Simulation summary

MgLa2HfO6 (space group C2/m); r2SCAN (remark: doubtful); hole effective mass (harmonic mean over directions): 1.114 m0
B-Ta2O5 (space group C2/c), -1.5% biaxial strain in the (001) plane, other dimensions held; PBEsol (remark: without LO-TO splitting); highest Γ-point phonon frequency: 956 cm-1
Sr2ScNbO6 (space group Fm-3m); LDA (remark: doubtful); hole effective mass (harmonic mean over directions): 1.282 m0
wurtsalt ZnZrN2, +3% biaxial strain in the (0001) plane, other dimensions held; PET-MAD-S 1.6 (machine-learned potential); energy difference ΔE with respect to the unstrained lattice: 31.29 meV/atom; average in-plane stress (tensile positive): 12.71 GPa
SnY3C (space group Pm-3m); r2SCAN; electron mean free path (EMFP) at 300 K: 7.024 nm
CaAl2O4 (space group P21/m), +2.4% uniaxial strain along [100]; r2SCAN (remark: without LO-TO splitting); highest Γ-point phonon frequency: 767 cm-1
CsLaCdTe3 (space group Cmcm); r2SCAN; unit-cell parameter a: 4.698 Å; cell length b: 17.03 Å; c-axis length: 12.30 Å; D_calc: 5.174 g/cm³; average nearest-neighbor distance: 3.084 Å; Cd–neighbour distance averaged over the 4 closest atoms: 2.865 Å; vs measured: a = 4.639, b = 16.702, c = 12.168 Å (293 K, diffraction, on the paper's own axes), density 5.404 g/cm³ (orthorhombic, calculated from X-ray cell)
FrCsAg2Te2 (space group P-3m1); PBEsol; E_f: -0.6 eV/atom
In5GaP5As (space group P3m1), +1% biaxial strain in the (11-20) plane; HSE06; calculated minimum direct energy gap: 0.793 eV
LiYS2 (space group P-3m1); PBEsol; E_f: -1.9 eV/atom
ordered TiS1.25Te0.75 (space group P3m1), +2.4% uniaxial strain along [11-20]; LDA; volume: 21 A^3/atom
La2Ir2Ni (space group Immm), +1.5% biaxial strain in the (001) plane; r2SCAN; electronic density of states near the Fermi level (within about 0.2 eV): 0.464 states/eV per atom; energy difference ΔE with respect to the unstrained lattice: 6.177 meV/atom; average in-plane stress (tensile positive): 3.078 GPa
ordered In0.5Ga0.5P0.5Sb0.5 (space group Pmm2), +2% biaxial strain in the (100) plane; PBEsol; lowest zone-centre optic mode frequency (negative when imaginary): 54.86 cm-1; directionally averaged lattice thermal conductivity κL at 300 K: 14.53 W/(m·K); isotopically pure lattice thermal conductivity κ_pure at 300 K, averaged over x, y and z: 14.73 W/(m·K)
Pb3SeO4I2 (space group Amm2); PBEsol (remark: without LO-TO splitting); highest Γ-point phonon frequency: 568 cm-1
HfCu4Zn (space group F-43m); revTPSS; volume: 13 A^3/atom
rocksalt TaC (space group Fm-3m); r2SCAN (remark: without LO-TO splitting); highest Γ-point phonon frequency: 541 cm-1
CaSnSeO6 (space group P312); r2SCAN; lowest zone-centre optic mode frequency (negative when imaginary): 130.6 cm-1; mean electronic dielectric constant ε∞: 3.440; static refractive index n(0) averaged over directions: 1.855
LaScGa2 (space group P4/mmm), +1% uniaxial strain along [001]; r2SCAN; unit-cell parameter a: 3.539 Å; c-axis length: 7.195 Å; D_calc: 5.959 g/cm³; average nearest-neighbor distance: 2.999 Å; minimum first-shell coordination distance d_min of La: 3.279 Å; distance from La to its farthest first-shell neighbor: 3.597 Å
NaCrTiS4 (space group Cm), at 5 GPa; r2SCAN (remark: without LO-TO splitting); highest Γ-point phonon frequency: 414 cm-1
Mn3Co4Si (space group I4/mmm); PET-OMat-S (machine-learned potential) (remark: without LO-TO splitting); highest Γ-point phonon frequency: 338 cm-1
Pb3Si2 (space group R-3m); r2SCAN+SOC; E_f: 0.4 eV/atom
BaZn (space group Cmcm); HSE06; electronic density of states near the Fermi level (within about 0.2 eV): 0.667 states/eV per atom; average vF: 3.345 10⁵ m/s
VTi3C4 (space group Cmmm); HSE06; electronic density of states near the Fermi level (within about 0.2 eV): 0.213 states/eV per atom
MoCo8 (space group I4/mmm); PBEsol; volume: 11 A^3/atom